Simulation summary

We ran DFT (PBEsol) on a Cr(Fe) center in NbFeB4 in No. 191 (1/4 substitution) and found that its lattice constant a is 3.070 Å, its lattice constant c is 5.960 Å, its mean distance from the doped site to its 12 nearest neighbours is 2.232 Å and its change in volume per atom is 1.696 %.
We ran DFT (r2SCAN) on ScHfZr6 in Amm2 and found that its lattice constant a is 5.115 Å, its lattice constant b is 6.502 Å and its lattice constant c is 11.24 Å.
When Nb2Co3Ge in No. 194 is calculated with DFT (r2SCAN), the calculated band gap is 0.00 eV.
We ran hybrid DFT (HSE06) on La2ZrScBiSb in No. 44 and found that its volume is 29.0 Å³ per atom.
When ordered Ga0.5Al0.5As in No. 44 is calculated with hybrid DFT (HSE06), the calculated band gap is 0.00 eV.
When a 2D sheet of InSbS3 in No. 12 (thickness of 2 layers) is calculated with rVV10, the calculated smallest direct gap is 1.223 eV.
When a neutral Va(Sn) center (site 2 of 4) in ordered SnS1.25Te0.75 in No. 6 (24 atoms per supercell) is calculated with HSE06+D3(BJ), the density of states within about 0.4 eV of the Fermi level is 0.083 states/eV per atom.
We ran DFT (r2SCAN) on a (311) film of NiSi2 (about 15 Å thick, with Sn for the outermost Si) and found that its work function is 4.40 eV.
We ran DFT (PBEsol) on La2Ir2Pt2P3 in I-4m2 and found that its density of states within about 0.2 eV of the Fermi level is 0.346 states/eV per atom, its shear modulus (Hill average) is 78.55 GPa, its Young's modulus (Hill average) is 204.8 GPa, its elastic constant C11 is 282.8 GPa, its elastic constant C12 is 126.1 GPa and its elastic constant C13 is 115.6 GPa.
When bulk WO2Cl2 (Cc) is measured, the band gap is 2.8 eV (UV-vis diffuse reflectance). We ran hybrid DFT (HSE06) on a 2D sheet of tungsten dichloride dioxide in No. 9 (thickness of 3 layers) and found that its calculated smallest direct gap is 3.255 eV.
When CaIr2In2 in No. 69 is calculated with DFT (r2SCAN), the density of states within about 0.4 eV of the Fermi level is 0.458 states/eV per atom.
We ran DFT (r2SCAN) on a neutral N(i) center in MgIrPtZn in No. 216 (32 atoms per supercell) and found that its largest shift of a host atom is 0.333 Å.
We ran DFT (PBEsol) on Sr2ZrAlO6 in No. 225 and found that its density of states within about 0.4 eV of the Fermi level is 0.487 states/eV per atom.
We ran hybrid DFT (HSE06) on LiMgInO3(010) in No. 44 (8.6-Å-thick slab) and found that its calculated band gap is 3.75 eV.
When the (10-10) surface of TaNiGa in P-62m (16.3 Å film) is calculated with DFT (PBEsol), the work function is 4.34 eV.
We ran DFT-LDA on Zn substituting for B (next to 3 As and 1 P) in B4NP2As in Cm (1 in 16) (remark: doubtful: it includes the strain energy of another functional's geometry) and found that its substitution energy is 2.28 eV.